First-principles data

Ga2SnBi2 in I4/mmm, #139, (101) surface, 11.2 Å film by HISS → calculated bandgap energy 0.0 eV
YTi2Rh2 in I4/mmm, #139, (100) surface, 6.3 Å film by r2SCAN+SOC → calculated bandgap energy 0.0 eV
ZrFePd4 in F-43m, #216 by DFT-r2SCAN → calculated bandgap energy 0.0 eV
LiTlZnSe2 in C2/m, #12, (010) surface, 6.2 Å film by DFT-PBEsol → calculated bandgap energy 1.6 eV
LuCoH3 in Cmcm, #63, (100) surface, 3.5 Å film by HSEsol → calculated bandgap energy 0.9 eV
TaW2Mo4 in Cm, #8, (010) surface, 6.3 Å film by HSE12s → calculated bandgap energy 0.0 eV
LaScAs2Te2 in Pmn21, #31 by CAM-B3LYP → calculated bandgap energy 2.8 eV
Al3Ga3N5P in P1, #1 by B1WC → calculated bandgap energy 2.9 eV
GaB2P2Sb in P3m1, #156, (11-20) surface, 9.0 Å film by DFT-r2SCAN → calculated bandgap energy 0.5 eV
MgAs4 in P21/c, #14 by evGW0@r2SCAN → calculated bandgap energy 0.7 eV
MnNiSe2 in P-3m1, #164, (10-10) surface, 12.6 Å film by r2SCAN+rVV10 → calculated bandgap energy 0.0 eV
MgIr2Zn6 in R-3m, #166, (11-20) surface, 14.6 Å film by HSE12s → calculated bandgap energy 0.0 eV
VSn2Se6 in C2/m, #12, two-dimensional structure, 2 layers by DFT (LDA) (remark: doubtful: the cells may differ in a second way, such as a distortion that only some of them made, so their differences needn't come from the stated change) → calculated bandgap energy 0.0 eV
Y2PdAg in P4/mmm, (110) surface, 19.8 Å film by DFT-HSE06 → calculated bandgap energy 0.0 eV
ordered In0.5Ga0.5S in I4/mcm, #140 by DFT-HSE06 → calculated bandgap energy 0.5 eV
Sr2CaMg3 in P4/mmm, #123, (110) surface, 11.5 Å film by DFT-r2SCAN → calculated bandgap energy 0.0 eV
La2Pd6B in P-3m1, #164, (0001) surface, 15.9 Å film by DFT-HSE06 → calculated bandgap energy 0.0 eV
FePt2Ga in I4/mmm, #139, (100) surface, 5.8 Å film by DFT-PBEsol → calculated bandgap energy 0.0 eV
VMoSi, (10-10) slab, about 12 Å thick (on the ordered crystal's own axes) by DFT-r2SCAN → calculated bandgap energy 0.0 eV
HfTe4 in P4/mcc, #124 by r2SCAN+SOC → calculated bandgap energy 0.0 eV
magnesium sulfate in I41/amd, #141, (110) surface, 4.7 Å film by DFT-HSE06 → calculated bandgap energy 6.9 eV
B27 iron monoboride, (001) surface, 5.9 Å film by DFT (LDA) → calculated bandgap energy 0.0 eV; vs measured: bulk FeB (Pnma): band gap = 0 eV (a metal, no gap)
Ni4CuRhAl8 in Cmmm by DFT-HSE06 → calculated bandgap energy 0.0 eV
CaAgCuSi2, (100) slab, about 8 Å thick, with Pd for the outermost Ag by DFT-HSE06 → calculated bandgap energy 0.0 eV
UIr2Si2 in P4/nmm, #129 by DFT-HSE06 (remark: not the ground state) → calculated bandgap energy 0.0 eV; vs measured: band gap = 0 eV (CaBe2Ge2 type, a metal, no gap)
Ga2Al3N5 in I4/mmm, (001) surface, 10.3 Å film by DFT (LDA) → calculated bandgap energy 2.5 eV; vs measured: Al0.6Ga0.4N (alloy, wurtzite, P63mc): band gap = 4.72 eV (film, 295 K, optical transmission)
Pt3Sn2SeS9 in Cm, sheet, 2 layers by HSE06+D3(BJ) → calculated bandgap energy 1.8 eV
MgZrRuRh in F-43m, (110) surface, 8.9 Å film by DFT-HSE06 → calculated bandgap energy 0.0 eV
BaY2S3 in P-3m1, #164 by DFT-HSE06 → calculated bandgap energy 0.0 eV
Ti4CuZn, (110) slab, about 10 Å thick, with Au for the outermost Cu by DFT-HSE06 → calculated bandgap energy 0.0 eV
CaY2Se4 in Imma, #74, (110) surface, 5.8 Å film by DFT-HSE06 → calculated bandgap energy 3.0 eV
KAgInCl6 in C2, #5, (100) surface, 6.9 Å film by r2SCAN+SOC → calculated bandgap energy 0.0 eV